Computed values

We ran DFT-LDA on triclinic Cs2KRbIn4O4 [P1] and found that its formation energy from the elements is -1.36 eV per atom. We ran HSE06 hybrid DFT on arsenopyrite-type FeAsTe and found that its a-axis lattice constant is 6.150 Å, its b-axis lattice constant is 6.105 Å, its unit cell dimension c is 6.175 Å, its density is 8.136 g cm⁻³, its average distance from each atom to its closest neighbor is 2.391 Å and its lattice angle β of the conventional cell is 114.5 deg. Experiment gives it a density of 7.98 g/cm³ (arsenopyrite type, 298 K, X-ray density). When the (10-10) facet of Ti$_{2}$Ge [P-62m, No. 189] (slab thickness = 17.9 Å) is calculated with r2SCAN+SOC (remark: doubtful: it includes the strain energy of another functional's geometry), the specific surface energy is 2.28 J/m². When the (001) facet of CsVS$_{2}$ [C2/c, No. 15] (slab thickness = 10.3 Å) is calculated with GGA-PBEsol, the electron affinity χ is 3.64 eV. When a Sn dopant on a Pt site in PtSi$_{2}$ [Pnnm, No. 58] (1 out of 8) is calculated with r2SCAN meta-GGA, the ΔE$_{sub}$ is 2.70 eV. We ran GGA-PBEsol on the (001) facet of HfTiCu [P4/nmm, No. 129] (slab thickness = 10.6 Å) and found that its specific surface energy is 2.61 J/m². We ran r2SCAN meta-GGA on In$_{3}$Sn [Pm-3m, No. 221] and found that its a-axis lattice constant is 4.739 Å, its density is 7.228 g cm⁻³, its average distance from each atom to its closest neighbor is 3.351 Å and its shortest nearest-neighbor distance is 3.351 Å. We ran r2SCAN+rVV10 on the (10-11) surface of Li2NbF6 [P-31m] (12.5 Å film) and found that its E$_{vac}$ − E$_{F}$ is 3.93 eV. We ran DFT-LDA on MgZn$_{4}$SeTe$_{4}$ [Cm, No. 8] and found that its conduction-band effective mass is 0.10 m0. When an Au dopant on a Co site in cubic Laves phase TiCo$_{2}$ (1 out of 16) is calculated with HSE06 hybrid DFT (remark: doubtful), the total spin magnetic moment of the cell is 14.32 μ_B. We ran HSE06 hybrid DFT on a Co dopant on a Mn site (15-fold site) in Mn$_{5}$Si$_{3}$ [P6$_{3}$/mcm, No. 193] (1 out of 20) (remark: doubtful) and found that its ΔE$_{sub}$ is -26.42 eV. We ran r2SCAN meta-GGA on a Nb dopant on a Ta site (site 1 of 3) in Ta$_{2}$S$_{3}$ [P6$_{3}$22, No. 182] (1 out of 24) and found that its a-axis lattice constant is 5.740 Å, its unit cell dimension c is 12.57 Å, its ⟨d$_{NN}$⟩ (dopant site, 6-fold coordination) is 2.500 Å and its change in cell volume per atom is 0.098 %. We ran PBEsol+U on eta-UO$_{3}$ and found that its calculated minimum direct band gap is 2.927 eV. When UO3 (P21) is measured, the band gap is 2.17 eV (experimental value quoted from Idriss). When a neutral Ta vacancy in TiTaWRu [P4mm, No. 99] (supercell of 32 atoms) is calculated with GGA-PBEsol, the density of electronic states g(E) within roughly 0.4 eV on either side of the Fermi level is 0.680 states/eV per atom. We ran r2SCAN+D3(BJ) on a Bi dopant on a Se site in NbW$_{3}$S$_{6}$Se$_{2}$ [Imm2, No. 44] (1 out of 4) and found that its ΔE$_{sub}$ is 2.36 eV. When the (110) facet of MoPt$_{2}$Cu [P4/mmm, No. 123] (slab thickness = 5.8 Å) is calculated with r2SCAN+SOC, the E$_{vac}$ − E$_{F}$ is 4.96 eV. We ran SCAN+rVV10 on neutral Se on the Sb site (site 2 of 3) in ScSb$_{3}$Se$_{6}$ [P1, No. 1] (pure-element reservoirs, 30-atom supercell) (remark: doubtful: it includes the strain energy of another functional's geometry) and found that its ΔE$_{f}$ is 1.62 eV. When the (100) facet of Nb$_{2}$W$_{8}$Mo [C2/m, No. 12] (slab thickness = 15.6 Å) is calculated with r2SCAN meta-GGA, the specific surface energy is 3.51 J/m². When Pb$_{2}$MgGeS$_{4}$ [Pmm2, No. 25] is calculated with HSE06 hybrid DFT, the cell volume per atom is 22.8 Å³/atom. We ran MACE-MPA-0 (machine-learned potential) on Ta3MnRu2 [P4/mmm] and found that its formation energy from the elements is -0.33 eV per atom. When a sheet of V2O5 [P21/c] (2 layers) is calculated with r2SCAN+D3(BJ), the cleavage energy E$_{cl}$ is 0.37 J/m². We ran vdW-DF on Pd2Si [P31m] and found that its density of electronic states g(E) within roughly 0.4 eV on either side of the Fermi level is 0.209 states/eV per atom. We ran r2SCAN meta-GGA on a neutral Cd vacancy (site 4 of 6) in Cd$_{2}$SeTe [Pm, No. 6] (supercell of 24 atoms) and found that its mean outward relaxation of the nearest neighbours around the defect is -0.135 Å and its greatest distance moved by any host atom is 0.264 Å. We ran HSE06 hybrid DFT on Cs$_{4}$K$_{3}$RbCd$_{8}$Sb$_{4}$As$_{4}$ [P1, No. 1] and found that its cell volume per atom is 33.4 Å³/atom.